DFT results

LaRuSi₃ (I4mm, No. 107)
functional: GGA-PBEsol
mean surface energy of the equilibrium shape: 1.56 J/m²
share of the equilibrium shape on its main form of face: 40 %
flatness of the equilibrium shape: 1
elongation of the equilibrium shape: 1.15
sphericity of the equilibrium shape: 0.96
formation energy of a 5 nm particle: -0.555 eV per atom

Y₆In₂N (Fm3̄m, No. 225)
functional: r²SCAN
shear modulus: 42 GPa
Young's modulus: 104 GPa

BN (Fmm2, No. 42)
functional: r²SCAN
electronic permittivity: 3.81
lab value: BN (F-43m): electronic permittivity 4.5

La₂Pt₃Si (Pmm2, No. 25), neutral La vacancy (V_{La})
functional: r²SCAN
change of the net moment by a vacancy: 0.00 μB

MgHgSn₂P₄ (1 0 0) (I4̄, No. 82)
functional: the study of adsorption in HSE06+D4 (starting from r2SCAN's structures)
adsorption energy of CO by HSE06+D4: -0.49 eV

ZrVFe (1 1 3) (Amm2, No. 38)
functional: r²SCAN
surface energy: 2.37 J/m2

Ca₂ScGaO₅ (Ima2, No. 46)
functional: HSE
calculated least direct gap: 4.51 eV

SrZnB2O5 (C2)
functional: r²SCAN
density: 3.97 g/cm³
energy above competing phases: 23 meV/atom
cohesive energy: 5.93 eV/atom

Sc₂Zr₃N₄ (3 1 2̄) (C2/m, No. 12)
functional: r²SCAN
surface energy: 1.47 J/m2

Ti₂WGa (1 1 0) (Fm3̄m, No. 225)
functional: r²SCAN
work function: 4.53 eV

Bi₃Sb (R3̄m, No. 166)
functional: r2SCAN+rVV10
net magnetic moment: 0.00 μB/atom

MoZn7 (Fm-3m), interstitial He
functional: r²SCAN
remark: with one Zn atom pushed out of its site, with the framework broken
binding energy of one added He atom: -2.32 eV

orthorhombic PbBi₂Nb₂O₉
functional: HSE
formation energy: -1.98 eV/atom

BaDy2NiO5 (Immm)
functional: r2SCAN+U
remark: 4f moments left out
net magnetic moment: 0.00 μB/atom

grumiplucite (Bi₂HgS₄)
functional: r2SCAN+rVV10
energy of a vacancy of S in a face: 1.26 eV

HgZnTe2 (I-42d)
functional: r2SCAN+rVV10
net magnetic moment: 0.00 μB/atom